[HSE06] Sr₂CdBi₂ in Cmc2₁, #36: volume = 35.8 Å³/atom
[SevenNet-l3i5 (machine-learned potential)] Mg2Cd3Se2Te3 in Imm2, at 4 GPa: volume = 30.0 Å³/atom
[r2SCAN] MnFeNiGa in F4̄3m, #216, under an applied pressure of 2.5 GPa: volume = 11.5 Å³/atom
[PET-OMAD-S (machine-learned potential)] calcite-type lutetium borate: volume = 11.6 Å³/atom [expt.: volume = 11.31 Å³/atom (diffraction)]
[PET-MAD-S 1.6 (machine-learned potential)] Tl₂ZnF₄ in I4/mmm, #139: volume = 16.7 Å³/atom
[r2SCAN] cubic perovskite magnesium metastannate: volume = 12.7 Å³/atom
[PET-MAD-S 1.6 (machine-learned potential)] ScPt₂Ag in I4/mmm, #139: volume = 16.5 Å³/atom
[PET-MAD-S 1.6+D3(BJ) (machine-learned potential)] ordered In₀.₂₅Al₀.₂₅Ga₀.₅Te₀.₂₅Se₀.₇₅ in Cm, #8, biaxially strained by +1.6% in the (100) plane: volume = 27.9 Å³/atom
[r2SCAN] YSi₂NbO₈ in I4̄m2, #119: volume = 11.1 Å³/atom
[LDA] chalcopyrite zinc silicon arsenide: volume = 20.9 Å³/atom
[r2SCAN] InCu in P63/mmc: volume = 18.6 Å³/atom
[r2SCAN] RuPdP in F-43m: volume = 14.3 Å³/atom
[r2SCAN+D3(BJ)-ATM+SOC] Cu₂ThSb₂ in P3̄m1, #164: volume = 23.2 Å³/atom
[mBEEF] NbVAu2 in P4/mmm: volume = 15.9 Å³/atom
[HSE06] Sr₂Au₃Sn in R3̄m, #166: volume = 24.4 Å³/atom
[LDA] Cu2CdGeSe3Te in Cm, -0.5% uniaxial strain along [010]: volume = 23.4 Å³/atom
[rVV10] ordered TiNbSe₀.₇₅S₀.₂₅ in I4mm, #107: volume = 18.8 Å³/atom
[vdW-DF3-opt2] CuGaSeTe in I212121, +2.4% biaxial strain in the (100) plane: volume = 25.2 Å³/atom
[PBEsol] Na2N2Cl in C2/m: volume = 16.7 Å³/atom
[HSE06] vanadium digermanide in P6₂22, #180: volume = 14.2 Å³/atom
[PBEsol] LiGa₃As₂Te₂ in P4̄m2, #115: volume = 25.6 Å³/atom
[MS-B86bl] MnFeB₂ in Amm2, #38: volume = 8.2 Å³/atom
[BEEF-vdW] GeBi4STe6 in P-3m1: volume = 34.4 Å³/atom
[HSE06] PtPdNi2Si2 in P4mm, +0.8% uniaxial strain along [001]: volume = 12.5 Å³/atom